DFT results

compound; space group; system; functional; remark; result; expt.
Fe₃ZnN; R-3m, #166; -; r2SCAN; the magnetic order is undecided; "maximum on-site magnetic moment 2.38 μB; spontaneous magnetization 0.00 T; Fermi-level spin polarization magnitude 0.0 %; min(E_non-FM) − EFM -3 meV per magnetic atom"; Fe3ZnN (Pm-3m): saturation moment per atom = 0.9576 μB (5 K, magnetometry)
marcasite-type OsSb₂; -; temperature: 300, grain: 50; Boltzmann equation in PET-MAD, on a structure that the potential relaxed and DFT didn't; -; "mean lattice thermal conductivity κL at room temperature (BTE, machine learning potential) 20.66 W/m-K; BTE-calculated κ_latt in the direction of easiest heat flow at room temperature (ML interatomic potential) 23.26 W/m-K; smallest principal value of the MLIP-based BTE lattice thermal conductivity tensor at room temperature 18.37 W/m-K; κL,max/κL,min at room temperature (MLIP, BTE) 1.27; isotropic average of κl at room temperature in the absence of isotopic disorder (MLFF-based Boltzmann transport calculation) 21.20 W/m-K; average phonon broadening relative to mode frequency at room temperature from the BTE with a machine-learning force field 0.3 %"; -
LuSe₃; P4/nmm, #129; -; r2SCAN+rVV10; -; "solar absorptance of a flat surface 36 %; plasmonic figure of merit −ε′/ε″ at 633 nm 3.50; R at 633 nm 68 %"; -
Ge₂SbTe₂; I4/mmm, #139; -; r2SCAN; -; "solar absorptance of a flat surface 20 %; plasmonic figure of merit −ε′/ε″ at 350 nm 2.95; R at 350 nm 84 %; luminous transmittance in daylight (10 nm film) 10 %; reflectance difference between polarizations at 350 nm 1 points; ratio of the second-largest to the largest principal plasma energy 1"; -